RuCu<sub>3</sub>Ga<sub>5</sub> [I-4m2]; PET-OMat-S (machine-learned potential); frequency of the lowest Γ-point optical mode (negative values denote imaginary frequencies) 61.72 cm^-1
In<sub>2</sub>Cu<sub>2</sub>Hf<sub>2</sub>Se<sub>5</sub>S [Pm], ε_[100] = -3%, uniaxial; r2SCAN meta-GGA; calculated minimum direct energy gap 0.608 eV
Hf3SbN [Pm-3m]; TM; formation energy -0.78 eV/atom
fluorite-type PtSn<sub>2</sub>, biaxial ε<sub>∥</sub> = +0.75%, (111) plane; DFT (PBEsol); volume 22.6 Å3/atom; vs measured: unstrained PtSn2 (Fm-3m): volume 22.25 Å³/atom (diffraction)
Cs2InBr5 [P4/mmm]; r2SCAN meta-GGA; volume 41.6 Å3/atom
RbMnS<sub>2</sub> [I-4m2]; HSE06 hybrid DFT (remark: not the ground state); calculated bandgap 0.00 eV
Mn<sub>6</sub>NiBi<sub>2</sub> [P-62m], -3% (10-10) biaxial strain, out-of-plane dimension fixed; HSE03; net spin moment 0.05 μ_B/atom
TaTiCo6 [Pmm2]; DFT (PBEsol); density of states within about 0.2 eV of the Fermi energy 1.149 states/eV per atom; spin polarization ratio near the Fermi energy -46.71 %; Voigt–Reuss–Hill shear modulus 94.79 GPa; Hill-averaged Young's modulus 250.4 GPa; largest atomic spin magnetic moment 0.981 Bohr magnetons; Poisson's ratio ν<sub>H</sub> in the Hill approximation 0.321
VRuCo<sub>2</sub> [P4/mmm]; HSE06 hybrid DFT (remark: doubtful: it includes the strain energy of another functional's geometry); formation energy 0.20 eV/atom
AgCu<sub>2</sub>PTe<sub>4</sub> [Aem2]; r2SCAN meta-GGA; formation energy 0.02 eV/atom
Cs<sub>3</sub>Cu<sub>2</sub>I [P4/mmm], constrained to the Cs<sub>3</sub>Au<sub>2</sub>I lattice; r2SCAN meta-GGA; Voigt–Reuss–Hill shear modulus 6.94 GPa; Hill-averaged Young's modulus 17.22 GPa; elastic stiffness constant C<sub>11</sub> 20.98 GPa; elastic stiffness constant C<sub>12</sub> 6.29 GPa; elastic stiffness constant C<sub>13</sub> 6.89 GPa
PuPt3 [P4/mmm]; MACE-MPA-0 (machine-learned potential) (remark: not the ground state); formation energy -0.75 eV/atom; vs measured: PuPt3 (Pm-3m): formation enthalpy -219 kJ/mol (298 K, Knudsen effusion mass spectrometry)
InAl<sub>5</sub>P<sub>2</sub>As<sub>4</sub> [P3m1], biaxial ε<sub>∥</sub> = -0.5%, (0001) plane; GFN1-xTB (tight binding); E<sub>strain</sub> 0.401 meV/atom; average in-plane stress (σ<sub>xx</sub> + σ<sub>yy</sub>)/2 (tensile > 0) -0.582 GPa
CaCoAgSi<sub>2</sub> [I-4m2], constrained to the CaCoCuSi<sub>2</sub> lattice; HSE06 hybrid DFT; density of states within about 0.2 eV of the Fermi energy 0.286 states/eV per atom; spin polarization ratio near the Fermi energy -14.50 %; Voigt–Reuss–Hill shear modulus 75.29 GPa; Hill-averaged Young's modulus 192.6 GPa; elastic stiffness constant C<sub>11</sub> 238.2 GPa; elastic stiffness constant C<sub>12</sub> 78.89 GPa
Zn2Cd2S2SeTe [Aem2]; Stillinger-Weber (force field); Voigt–Reuss–Hill shear modulus 33.28 GPa; Hill-averaged Young's modulus 85.69 GPa; maximum zone-centre vibrational frequency of the computational cell 421.2 cm^-1; E − E(C2 ordering) 5.285 meV/atom; Poisson's ratio ν<sub>H</sub> in the Hill approximation 0.287; longitudinal acoustic velocity (polycrystalline average) 4.636 km/s
VMoCl<sub>6</sub> [R-3]; DFT (PBEsol); volume 21.0 Å3/atom
ScKS2O8 [C2/m], on the lattice of ScAgS2O8; HSE06 hybrid DFT; calculated bandgap 6.26 eV
SrAu<sub>2</sub>Ga<sub>2</sub> [Fddd], constrained to the SrRh<sub>2</sub>Ga<sub>2</sub> lattice; HSEsol; calculated bandgap 0.00 eV
Hf<sub>2</sub>Fe<sub>2</sub>Ir<sub>4</sub>CoNi<sub>3</sub>Ga<sub>4</sub> [Fmm2]; PET-OMat-S (machine-learned potential); volume 14.0 Å3/atom
Ag<sub>3</sub>O<sub>2</sub> [R-3m]; MACE-MPA-0 (machine-learned potential); elastic stiffness constant C<sub>11</sub> 33.41 GPa; elastic stiffness constant C<sub>12</sub> 20.09 GPa; elastic stiffness constant C<sub>13</sub> 18.91 GPa; elastic stiffness constant C<sub>33</sub> 33.05 GPa; elastic stiffness constant C<sub>44</sub> -0.48 GPa
Ba<sub>4</sub>Ga<sub>6</sub>O<sub>12</sub>S [I-43m]; mTASK; optical transition energy (median) 12.28 eV
La<sub>2</sub>Ni<sub>4</sub>Sb<sub>2</sub>CN [C2/m]; PET-OMAD-S (machine-learned potential); volume 16.2 Å3/atom
W3MoS8 [Imm2], -3% biaxial strain in the (010) plane; r²SCAN+D3(BJ); direction-averaged hole mass m<sub>h</sub> (harmonic mean) 0.814 mₑ; E<sub>strain</sub> 33.37 meV/atom; average in-plane stress (σ<sub>xx</sub> + σ<sub>yy</sub>)/2 (tensile > 0) -10.29 GPa
Sn<sub>2</sub>SeTe [Cm], constrained to the Pb<sub>2</sub>SeTe lattice; DFT-LDA (remark: doubtful: the gap is so narrow that the bands may be inverted); effective mass of electrons 0.17 mₑ